{"formula": "Pt₁₀GaAlP₂", "sg": "Pmmm, no. 47", "case": "+1.5% uniaxial strain along [100]", "xc": "DFT (PBEsol)", "volume [Å³ per atom]": 14.9}
{"formula": "LiYZn₄Ge₄", "sg": "P4mm, no. 99", "xc": "DFT (PBEsol)", "energy of formation [eV per atom]": -0.23}
{"formula": "MgCdTe₂", "sg": "R3m, no. 160", "xc": "DFT (PBE)", "lattice constant a [Å]": 4.636, "lattice constant c [Å]": 22.63, "density [g/cm³]": 4.635, "mean distance to the nearest neighbour [Å]": 2.827}
{"formula": "GeSc₂SeTe₃", "sg": "Imm2, no. 44", "xc": "DFT (PBEsol)", "energy of formation [eV per atom]": -0.89}
{"formula": "BaYbPBr", "sg": "R3m, no. 160", "case": "-2.4% uniaxial strain along [0001]", "xc": "DFT (PBE)", "remark": "4f levels left out", "energy relative to the unstrained cell [meV/atom]": 2.247, "uniaxial stress, positive in tension [GPa]": -0.905}
{"formula": "WMoS₂Se₂", "sg": "P6̄m2, no. 187", "case": "+3% biaxial strain in the (0001) plane", "xc": "HSE06 hybrid DFT", "calculated smallest direct gap [eV]": 0.515, "observed": "WMoS2Se2 (alloy, P63/mmc): optical gap 1.74 eV (nanostructure, UV-Vis absorbance)"}
{"formula": "BiNi7O12", "sg": "Cm", "xc": "PBE+U", "lattice constant a [Å]": 10.31, "lattice constant b [Å]": 7.329, "lattice constant c [Å]": 7.323, "β of the conventional cell [°]": 134.5}
{"formula": "Pb2TiSnO6", "sg": "P4/mmm", "xc": "GLLB-SC", "calculated band gap [eV]": 3.40}
{"formula": "MnFe₃", "sg": "P6̄m2, no. 187", "xc": "DFT-LDA", "density of states within about 0.2 eV of the Fermi level [states/eV per atom]": 1.140, "mean Fermi velocity [10⁵ m/s]": 3.332}
{"formula": "wurtzite BP", "sg": "P6₃mc, no. 186", "xc": "vdW-DF-C09", "elastic constant C33 [GPa]": 447.6, "elastic constant C44 [GPa]": 128.7, "Poisson's ratio (Hill average)": 0.139, "Vickers hardness (empirical estimate) [GPa]": 23.66, "longitudinal speed of sound in a polycrystal [km/s]": 11.32, "transverse speed of sound in a polycrystal [km/s]": 7.331, "observed": "BP (F-43m): Poisson's ratio 0.19; BP (sphalerite (L.T.), F-43m): microindentation hardness 37 GPa"}
{"formula": "Ga₃AlN₄", "sg": "Pm, no. 6", "xc": "DFT (PBEsol)", "hole mass (harmonic mean over directions) [m_e]": 0.575}
{"formula": "MoTiSe4", "case": "sheet", "xc": "HSE03", "calculated band gap [eV]": 0.00}
{"formula": "LiRuIn₂", "sg": "Fm3̄m, no. 225", "case": "+3% biaxial strain in the (110) plane", "xc": "r2SCAN meta-GGA", "density of states within about 0.2 eV of the Fermi level [states/eV per atom]": 0.488, "mean Fermi velocity [10⁵ m/s]": 6.551}
{"formula": "Cd5Mg3S7Se", "sg": "R3m", "xc": "PET-MAD-S 1.6 (machine-learned potential)", "elastic constant C44 [GPa]": 14.48, "Poisson's ratio (Hill average)": 0.371, "longitudinal speed of sound in a polycrystal [km/s]": 4.511, "transverse speed of sound in a polycrystal [km/s]": 2.043, "elastic Debye temperature [K]": 235.3}
{"formula": "SnS₂", "case": "2D form", "xc": "DFT (PBE)", "electron affinity [eV]": 5.26}
{"formula": "Cd₃ZnF₈", "sg": "Cmmm, no. 65", "xc": "LDA (VWN)", "calculated band gap [eV]": 2.66}
{"formula": "ScLuAl₂O₆", "sg": "I4̄2m, no. 121", "xc": "DFT (PBE)", "energy of formation [eV per atom]": -3.15}
{"formula": "Ca₂GeO₄", "sg": "P2₁/c, no. 14", "case": "on the lattice of Ca2SiO4", "xc": "DFT (PBEsol)", "elastic Debye temperature [K]": 441.5}
{"formula": "ZrS2", "sg": "Fm-3m", "xc": "SevenNet-l3i5 (machine-learned potential)", "volume [Å³ per atom]": 20.9}
{"formula": "Al₂NAs", "sg": "P3m1, no. 156", "case": "on the lattice of Al2NP", "xc": "DFT (PBE)", "density of states at the Fermi level [states/eV per atom]": 0.111}
{"formula": "MgGeO₃ ilmenite", "xc": "DFT (PBEsol)", "remark": "doubtful", "energy relative to the C2/c structure [meV/atom]": -15.10}
{"formula": "InGaPAs", "sg": "Pmm2, no. 25", "case": "+0.5% biaxial strain in the (100) plane", "xc": "PET-MAD-S 1.6+D3(BJ) (machine-learned potential)", "volume [Å³ per atom]": 24.0}
{"formula": "LuLaTe₆", "case": "2D form, +0.75% biaxial strain in its plane", "xc": "PET-MAD-S 1.6 (machine-learned potential)", "energy relative to the unstrained cell [meV/atom]": 1.461, "mean in-plane stress, positive in tension [N/m]": 1.275}
{"formula": "Y₃AlN₄", "sg": "Pm, no. 6", "xc": "r2SCAN+D3(BJ)", "calculated smallest direct gap [eV]": 2.213}
{"formula": "WMo₃N₂", "sg": "Imm2, no. 44", "case": "-1.5% biaxial strain in the (001) plane", "xc": "PET-OMat-S (machine-learned potential)", "energy relative to the unstrained cell [meV/atom]": 10.67, "mean in-plane stress, positive in tension [GPa]": -9.430}
{"formula": "SnSi₆C₇", "sg": "R3m, no. 160", "xc": "DFT (PBE)", "energy of formation [eV per atom]": -0.03}
{"formula": "Pb2CGe", "sg": "P3m1", "xc": "PW91", "density of states within about 0.2 eV of the Fermi level [states/eV per atom]": 0.404, "mean Fermi velocity [10⁵ m/s]": 4.099}
{"formula": "ZrGeSi2O8", "sg": "I-4", "case": "+0.75% biaxial strain in the (001) plane", "xc": "SevenNet-0+D3(BJ) (machine-learned potential)", "volume [Å³ per atom]": 9.4}
{"formula": "TiSnS₃Se", "sg": "P3m1, no. 156", "case": "-1.5% biaxial strain in the (0001) plane", "xc": "PBEsol0", "remark": "doubtful: the step to a band edge, which was taken from another method's bands, may not hold here", "calculated smallest direct gap [eV]": 1.368}
{"formula": "In₂GaAs₃", "sg": "Cm, no. 8", "xc": "MACE-MPA-0 (machine-learned potential)", "volume [Å³ per atom]": 27.8}
{"formula": "In2PSb", "sg": "R3m", "xc": "PET-MAD-S 1.6 (machine-learned potential)", "remark": "without LO-TO splitting", "top optical phonon [cm⁻¹]": 297}
{"formula": "LaYS₃", "sg": "P3m1, no. 156", "xc": "DFT-LDA", "remark": "doubtful", "mean electron mass [electron masses]": 0.63}